a fit to the RPA's screening (on r2SCAN's bands) gives ordered Mg<sub>0.25</sub>Zn<sub>0.75</sub>S (P-43m, No. 215) an inverse range of the dielectric screening of 1.26 Å⁻¹. r2SCAN meta-GGA gives the CsCl-type PdAl (221) surface an E<sub>vac</sub> − E<sub>F</sub> of 4.61 eV. r2SCAN+rVV10 gives BaZnPb (P6<sub>3</sub>/mmc, No. 194) a density ρ of 7.04 g/cm³, a decomposition energy (negative if stable) of 28 meV per atom, a cohesive energy E<sub>c</sub> of 2.88 eV atom⁻¹ and a density of states at the Fermi energy of 0.14 per eV per atom. r2SCAN+rVV10 gives Y<sub>2</sub>CuSe (R-3m, No. 166) a shear modulus of 36 GPa and a modulus of elasticity of 92 GPa. r2SCAN meta-GGA gives Fe<sub>8</sub>Co<sub>2</sub>Ge (C2/m, No. 12) a K<sub>0</sub> of 174 GPa. r2SCAN meta-GGA gives K<sub>2</sub>Nb<sub>3</sub>Cl<sub>9</sub> (C2/m, No. 12) an electron effective mass of 31.79 m0. r2SCAN+rVV10 predicts that the CaLaGa<sub>3</sub>OS<sub>6</sub> (011) surface (P2<sub>1</sub>, No. 4) has an E<sub>surf</sub> of 0.81 J/m². r2SCAN meta-GGA gives ZnInGaO<sub>4</sub> (R3m, No. 160) (remark: without LO-TO splitting) a top zone-centre optical mode of 644 cm⁻¹. Boltzmann equation in the hybrid HSE06 gives Mg<sub>2</sub>Ge<sub>3</sub>O<sub>8</sub> (C2/m, No. 12) (temperature: 300) an orientationally averaged κ<sub>ph</sub> at room temperature from the BTE with HSE06 force constants of 18.74 W/mK, a HSE06 Boltzmann-transport lattice thermal conductivity κ<sub>l</sub> along the poorest-conducting direction at room temperature of 14.09 W/mK, a ratio of maximum to minimum directional lattice thermal conductivity at room temperature from the Boltzmann transport equation with HSE06 of 1.71, a mean relative phonon linewidth at room temperature (BTE, HSE06) of 1.44 % and a proportion of lattice thermal conductivity due to interband phonon tunnelling at room temperature (Boltzmann transport, HSE06) of 2.63 %. r2SCAN meta-GGA gives Mn2(PO4)F (C2/c) a ΔE (1st peak − 1st inflection point) of 2.4 eV. linear response in r2SCAN predicts that Ti<sub>4</sub>O (Pmmm, No. 47) has an electron-phonon coupling parameter λ<sub>el</sub>-ph of 0.38. Boltzmann equation in r2SCAN, with Ca's mass set to 207.2 predicts that CaPbTe<sub>2</sub> (R-3m, No. 166) (temperature: 300, mass of: Ca, mass: 207.2) has a coherence fraction κ<sub>C</sub>/(κ<sub>P</sub> + κ<sub>C</sub>) at room temperature from r2SCAN BTE calculations with one element's mass modified of 6.37 %, a four-phonon contribution to the total scattering rate of heat-carrying phonons at room temperature with one element's mass modified (BTE, r2SCAN) of 15.0 %, a phonon mean free path at 50% cumulative lattice thermal conductivity at room temperature (BTE, r2SCAN, one element's mass changed) of 14.2 nm, a lattice thermal conductivity along the a axis at room temperature from the Boltzmann transport equation in r2SCAN with the atomic mass of one element changed of 1.73 W/mK, a κ<sub>l</sub>,b (300 K, BTE, r2SCAN, mass substitution on one element) of 1.73 W/mK and a lattice thermal conductivity along the c axis at room temperature (BTE, r2SCAN, one element's mass modified) of 1.85 W/mK. GGA-PBEsol predicts that Ga<sub>3</sub>Te (R-3m, No. 166) (wavelength: 633, thickness: 10) has a b* of -1, a CIELAB chroma C*<sub>ab</sub> of 1, an integrated solar absorptance A<sub>sol</sub> of an optically flat surface of 20 %, a luminous transmittance in daylight (10 nm film) of 13 %, a hyperbolic bandwidth of 0.00 eV and a reflectance difference between polarizations at 633 nm of 1 points. Boltzmann equation in PET-MAD, on a structure that the potential relaxed and DFT didn't predicts that AgInTe<sub>2</sub> (I-42d, No. 122) (temperature: 300) has a MLIP-BTE fraction of phonon thermal conductivity arising from intermode tunneling at room temperature of 5.23 %, a four-phonon scattering rate normalized to the total rate for heat-carrying phonons at room temperature (BTE with MLP force constants) of 30.2 %, a κ-weighted median phonon MFP (MLIP, BTE, 300 K) of 109.6 nm, an a-axis lattice thermal conductivity at room temperature (BTE, machine-learned potential) of 1.72 W/mK, a lattice thermal conductivity along the b axis at room temperature from the Boltzmann transport equation with a machine-learning potential of 1.72 W/mK and a c-axis κ<sub>lat</sub> at room temperature from Boltzmann transport with a machine-learned force field of 1.78 W/mK. When AgInTe2 (I-42d) is measured, the thermal conductivity is 0.015 W/(cm K) (chalcopyrite). DD-RSH-CAM with spin-orbit coupling predicts that PtSi3P2 (P1) has a calculated E<sub>g</sub> of 0.78 eV. r2SCAN+U+rVV10 predicts that PbCu<sub>2</sub>O<sub>2</sub> (C2/c, No. 15) has a calculated direct gap E<sub>g</sub>^dir of 1.31 eV. Experiment gives it a band gap of 1.7 eV (powder, optical measurement).